formula & symmetry & case & functional & remark & net spin moment [μB per atom] & experiment \\
\hline
CoFe & Cmmm & -1% biaxial strain in the (001) plane & revPBE & - & 2.23 & unstrained CoFe (Pm-3m): saturation moment per atom = 2.5 μB (0 K) \\
tetragonal rutile VO2 & - & - & DFT-PBEsol & - & 0.33 & - \\
Zr2GdF11 & Ibam & - & PBE+U & - & 0.50 & - \\
NiPbCl4 & C2/m & biaxial ε_∥ = -1.5%, (100) plane & rev-vdW-DF2 & - & 0.33 & - \\
Zn2VLa & P4/mmm & with the lattice vectors of LaMnZn2 & DFT-PBE & - & 0.45 & - \\
TiMoSe4 & - & atomically thin sheet, with the lattice vectors of HfTiSe4 & AM05 & - & 0.04 & - \\
NbTi4CrN6 & P-3m1 & - & optB86b-vdW & - & 0.17 & - \\
Nb2ZrNiO8 & P2 & - & PBE+U & - & 0.17 & - \\
Ni16Mg6Ge7 & Fm-3m & - & DFT-PBE & - & 0.00 & - \\
Cu3Co2 & R-3m & biaxial ε_∥ = +3%, (0001) plane & DFT (LDA) & - & 0.59 & - \\
V2WNbO8 & Cmm2 & biaxial ε_∥ = +2.4%, (100) plane & LAK & - & 0.25 & - \\
CuPtCo & P3m1 & with the lattice vectors of CoNiCu & SCAN & - & 0.63 & - \\
Sr2LaFeO6 & R-3 & - & DFT-PBE & - & 0.30 & - \\
spinel Cr2CoO4 & - & - & MS2 & - & 0.43 & net moment = 0.0114 μB/atom (the net moment of a conical spiral, on a single crystal) \\
TaVSe4 & Cmmm & - & vdW-DF & - & 0.29 & - \\
Au3Mn & Cmmm & - & DFT-PBE & not the ground state & 1.06 & - \\
TiBiAl2O6 & R32 & - & hybrid DFT (HSE06) & - & 0.10 & - \\
Sn4Ga2Mn6Eu & P6/mmm & - & PBE+U & - & 0.60 & - \\
Mn2FeO3 & P-3m1 & - & DFT-PBEsol & - & 2.12 & - \\
ZnMnSeS & P3m1 & - & DFT-PBE & - & 1.25 & - \\
FePdAsCl & Pmm2 & - & rev-vdW-DF2 & - & 0.71 & - \\
Al4Ni3Co & Im-3m & - & DFT (r2SCAN) & - & 0.19 & - \\
NiAu4 & Im-3m & on the lattice of NiHg4 & DFT-PBEsol & - & 0.01 & - \\
CoCdO2 & Pmmm & under 4.5 GPa & SCAN & - & 0.00 & - \\